crystal & space group & case & theory & remark & result & measured \\
\hline
Li3TeS3F & R3m & - & HSE & doubtful & orientationally averaged effective hole mass (harmonic average) 1.057 m0 & - \\
BeCu2GeS4 & I-4 & -1% biaxial strain in the (001) plane & GGA-PBEsol & - & strong-absorption onset (α = 10 μm⁻¹) 1.671 eV; 589 nm reflectivity 29.77 %; refractive index n (λ = 589 nm) 2.901; imaginary refractive index (589 nm) 1.143; refractive index n (λ = 193 nm) 2.479; imaginary refractive index (193 nm) 1.719 & - \\
Nb3VTe8 & P-6m2 & - & GGA-PBEsol & - & density of states within about 0.4 eV of the Fermi energy 0.735 states/eV per atom; spin polarization around the Fermi energy -2.55 %; largest local magnetic moment (spin contribution) 1.235 μ_B & - \\
Ba4SbI5 & Immm & - & PET-OMAD-S (machine-learned potential) & - & arithmetic mean of the Voigt and Reuss shear moduli 8.61 GPa; Young's modulus E in the Hill approximation 22.02 GPa; Poisson's ratio from the Hill-averaged bulk and shear moduli 0.278; polycrystalline longitudinal sound velocity 2.461 km/s; transverse sound velocity vt of the polycrystalline aggregate 1.364 km/s; θD^el 125.5 K & - \\
Ti7Sn & I4/mmm & - & r2SCAN+SOC & - & net magnetization 0.08 μ_B/atom & - \\
rock-salt ZrN & Fm-3m & - & r²SCAN & - & density of states within about 0.2 eV of the Fermi energy 0.323 states/eV per atom; mean magnitude of the group velocity on the Fermi surface 10.48 10⁵ m/s; arithmetic mean of the Voigt and Reuss shear moduli 159.4 GPa; Young's modulus E in the Hill approximation 398.1 GPa; elastic stiffness coefficient c11 560.5 GPa; elastic stiffness coefficient c12 116.1 GPa & shear modulus 160 GPa, Young's modulus 510 GPa (fcc), C11 471 GPa (rock salt), C12 88 GPa (295 K, neutron scattering) \\
ScNiO3 & R-3c & - & GGA-PBEsol & - & calculated band gap Eg 0.00 eV & - \\
Hg4Zn4Se7Te & P3m1 & - & PET-OMat-S (machine-learned potential) & - & bulk modulus 45 GPa & - \\
PtPdSi2 & P2_1/m & -3% (100) biaxial strain & GGA-PBEsol & - & density of states within about 0.2 eV of the Fermi energy 0.248 states/eV per atom; strain energy 24.75 meV atom⁻¹; average in-plane stress (tensile positive) -8.764 GPa & - \\
Mo2CuCo5 & Amm2 & - & LDA & - & density of states within about 0.2 eV of the Fermi energy 0.798 states/eV per atom & - \\
Ti3Fe2Ag & P4/mmm & - & PET-OMat-S (machine-learned potential) & - & E_form -0.25 eV/atom & - \\
Fe2Co9Cu & P4/mmm & - & mTASK & - & net magnetization 1.89 μ_B/atom & - \\